Computed values

[DFT (LDA)] manganese zinc telluride (MnZnTe₂) (space group #8), -0.75% biaxial strain in the (010) plane: largest local spin magnetic moment μ_spin = 4.564 μ_B
[DFT-PBEsol] Sn₃SiGe₂ (space group #44), -1% biaxial strain in the (001) plane: strain energy = 1.739 meV atom⁻¹, average of the two in-plane principal stresses (tension taken as positive) = -0.907 GPa
[DFT (LDA)] titanium yttrium oxide (TiYO₃) (space group #156): total magnetic moment per atom = 0.1 Bohr magnetons per atom [observed: TiYO3 (orthorhombic GdFeO3-type perovskite, Pnma): saturation moment per atom = 0.168 μB (single crystal, 5 K, SQUID magnetometry)]
[PET-OMAD-S (machine-learned potential)] gallium indium phosphide (GaInP₂) (space group #156) (remark: without LO-TO splitting): maximum zone-center phonon frequency (no LO-TO splitting) = 356 1/cm [observed: GaInP2 (alloy, F-43m): highest zone-centre phonon = 372 cm⁻¹ (infrared transmission)]
[CHGNet 0.3.0 (machine-learned potential)] Zr3SiO8 (space group C2/m): cell volume per atom = 12 Å^3/atom
[rev-vdW-DF2] SnGeSSe (space group P21/m): computed bandgap energy = 0.6 eV
[DFT-PBEsol] cadmium mercury selenide (Cd₅HgSe₆) (space group #156): cell volume per atom = 28 Å^3/atom
[DFT-PBEsol] Ni-Cu-Al compound NiCu₃Al₃ (space group #8), -2.25% uniaxial strain along [010]: longest Ni–neighbour distance in the first coordination sphere = 3.100 Å, average strain perpendicular to the loading direction = 1.189 %
[LAK] Fe2GeS4 (space group Fd-3m): density of electronic states g(E) within roughly 0.4 eV on either side of the Fermi level = 0.174 states/eV per atom
[DFT-PBE] Al₅PAs₃Sb (space group #44), -1.2% biaxial strain in the (001) plane: strain energy = 2.356 meV atom⁻¹, average of the two in-plane principal stresses (tension taken as positive) = -1.291 GPa
[DFT (r2SCAN)] vanadium tantalum chromium carbide (V₂TaCrC₄) (space group #12) (remark: doubtful: it includes the strain energy of another functional's geometry): enthalpy of formation = -0.5 eV/atom
[DFT-PBE] MgScLuO4 (space group Aem2), at 6 GPa (remark: doubtful): lattice constant b = 5.353 Å, lattice constant c = 11.10 Å, mean Lu-site bond distance (CN = 4) = 2.150 Å
[rev-vdW-DF2] GaBNAs (space group P3m1): density of electronic states g(E) within roughly 0.2 eV on either side of the Fermi level = 0.234 states/eV per atom, average v_F = 9.654 10⁵ m/s
[DFT-PBE] nitratine (NaNO₃) (space group #167), +1% uniaxial strain along [11-20], other dimensions held: computed bandgap energy = 2.8 eV
[BLYP] Sc-V compound Sc₇V (space group #187) (remark: doubtful: it includes the strain energy of another functional's geometry): enthalpy of formation = 0.1 eV/atom
[DFT-PBEsol] CdSnO3 (space group C2/m), -2.4% biaxial strain in the (100) plane, other dimensions held (remark: doubtful): directional harmonic mean hole mass ⟨1/m_h*⟩⁻¹ = 1.114 m0
[PBE+D3(BJ)] AgGaSSe (space group #160): density = 5.492 g/cm3, mean nearest-neighbor separation = 2.454 Å, unit-cell edge length a = 3.569 Å, lattice constant c = 23.74 Å, mean Ag-site bond distance (CN = 4) = 2.570 Å
[DFT-PBEsol] gallium indium nitride (GaInN₂) (space group #12), on the lattice of ScInN2: mean nearest-neighbor separation = 2.105 Å, mean Ga-site bond distance (CN = 6) = 2.263 Å
[SevenNet-l3i5 (machine-learned potential)] SrTiO3 (space group Pm-3m), on the lattice of SrMnO3: VRH shear modulus G = 110.3 GPa, isotropic Young's modulus in the Voigt–Reuss–Hill (VRH) scheme = 282.5 GPa, elastic stiffness constant C11 = 369.2 GPa, elastic stiffness constant C12 = 136.7 GPa, elastic stiffness constant C44 = 106.5 GPa, isotropic Poisson ratio (VRH) = 0.280 [observed: unstrained SrTiO3 (Pm-3m): Young's modulus = 267 GPa, Poisson's ratio = 0.232 (bulk); unstrained SrTiO3 (cubic perovskite, Pm-3m): C11 = 311.6 GPa (single crystal, 295 K, resonant ultrasound spectroscopy), C44 = 120.8 GPa (single crystal, 295 K, resonant ultrasound spectroscopy); unstrained SrTiO3 (cubic, Pm-3m): C12 = 105 GPa; unstrained SrTiO3 (perovskite, cubic, Pm-3m): shear modulus = 116.78 GPa (298 K, Hill average of single-crystal constants, ultrasonic pulse)]
[MACE-MPA-0 (machine-learned potential)] La2MnAlO6 (space group P4/mmm), at 4 GPa: cell volume per atom = 11 Å^3/atom
[r2SCAN+rVV10] TaNb3As2Bi2 (space group Cm): density of electronic states g(E) within roughly 0.2 eV on either side of the Fermi level = 0.264 states/eV per atom
[RPBE] rock salt TaC (space group #225): density of electronic states g(E) within roughly 0.2 eV on either side of the Fermi level = 0.324 states/eV per atom, average v_F = 9.403 10⁵ m/s
[DFT-PBEsol] Ag-Ni-Sn compound Ag₃Ni₃Sn₂ (space group #160): density = 9.976 g/cm3, mean nearest-neighbor separation = 2.613 Å, unit-cell edge length a = 4.423 Å, lattice constant c = 21.72 Å, first-shell ⟨d⟩ at the Ni site = 2.838 Å
[DFT (r2SCAN)] InGaNSb (space group #160): density of electronic states g(E) within roughly 0.2 eV on either side of the Fermi level = 0.163 states/eV per atom